Computed values

Hf2MoSb (space group P4/mmm, tetragonal) by r2SCAN => magnetic moment 0.07 Bohr magnetons per atom
VP2Se6 (space group R3, rhombohedral) by r2SCAN+rVV10 => magnetic moment 0.00 Bohr magnetons per atom
Fe2Co2NiIrGa2 (space group P-4m2, tetragonal) by r2SCAN => magnetic moment 1.32 Bohr magnetons per atom
MgCrF5 (space group P2_12_12_1, orthorhombic) by r2SCAN+U => magnetic moment 0.43 Bohr magnetons per atom
Rb2CrI2Cl2 (space group Cmce, orthorhombic) by r2SCAN+U+rVV10 => magnetic moment 0.57 Bohr magnetons per atom
V2RuPt2 (space group C2/m, monoclinic) by r2SCAN => magnetic moment 0.00 Bohr magnetons per atom
TlCuF5 (space group C2/c, monoclinic) by r2SCAN+U => magnetic moment 0.00 Bohr magnetons per atom
Eu3BN3 (space group P4/mmm, tetragonal) by r2SCAN => magnetic moment 3.00 Bohr magnetons per atom
WCrMnAl (space group F-43m) by r2SCAN => magnetic moment 0.50 Bohr magnetons per atom
Fe14GaSi (space group P4/mmm, tetragonal) by r2SCAN => magnetic moment 2.31 Bohr magnetons per atom
Ti4V4Mo3 (space group C2/m, monoclinic) by r2SCAN => magnetic moment 0.00 Bohr magnetons per atom
MgNiFe4O8 (space group C2/m, monoclinic) by r2SCAN+U => magnetic moment 0.14 Bohr magnetons per atom; vs expt.: MgNiFe4O8 (alloy, Fd-3m): saturation moment per atom 0.2132 μB (nanostructure, 5 K, SQUID saturation magnetization)
Y2Fe5Al5 (space group Pmmm, orthorhombic) by r2SCAN => magnetic moment 0.00 Bohr magnetons per atom
FeSn3(PO4)6 (space group R3, rhombohedral) by r2SCAN+U => magnetic moment 0.24 Bohr magnetons per atom
Na3AmF8 (space group I4/mmm, tetragonal) by r2SCAN => magnetic moment 0.33 Bohr magnetons per atom
CsNpPuCl6 (space group C2/c) by r2SCAN+rVV10 => magnetic moment 0.00 Bohr magnetons per atom